Simulation summary

cubic BaF2 in #225 by PBEsol => shear modulus (isotropic average) 25.9 GPa, E_iso 68.2 GPa, isotropic Poisson's ratio 0.316, elastic modulus C11 96.0 GPa, elastic modulus C12 44.7 GPa, elastic modulus C13 44.7 GPa; vs measured: shear modulus = 25.1 GPa (fluorite), Young's modulus = 66.03 GPa (surface modulus of uncoated optical substrate), Poisson's ratio = 0.3, C11 = 91.99 GPa (single crystal, 298 K), C12 = 40.02 GPa (fluorite, single crystal, 300 K, ultrasonic)
zero-dimensional perovskite Cs4PbBr6 in #167 by BLYP => enthalpy of formation -1.67 eV atom⁻¹
Ti3AlC2 in P63/mmc by vdW-DF3-opt2 => elastic modulus C33 301 GPa, elastic modulus C44 123 GPa, elastic modulus C66 143 GPa
green phase BaHo2CuO5 by LDA (remark: 4f moments left out) => Cu spin moment 0.51 Bohr magnetons
Li2SO4·H2O in #4 by r²SCAN0 => calculated Eg (direct) 8.89 eV
rock salt CeS by LDA => shear modulus (isotropic average) 57.1 GPa, E_iso 145 GPa, isotropic Poisson's ratio 0.270, elastic modulus C11 286 GPa, elastic modulus C12 14.8 GPa, elastic modulus C13 14.8 GPa
tetragonal CeC2 in #139 by HSE06 (remark: in its own antiferromagnetic order) => net magnetization 0.00 Bohr magnetons per atom
cubic BP by r²SCAN0 (remark: without LO-TO splitting) => highest optical phonon frequency at Γ 853 cm^-1; vs measured: highest zone-centre phonon = 794 cm⁻¹ (zinc blende, 300 K, Raman scattering)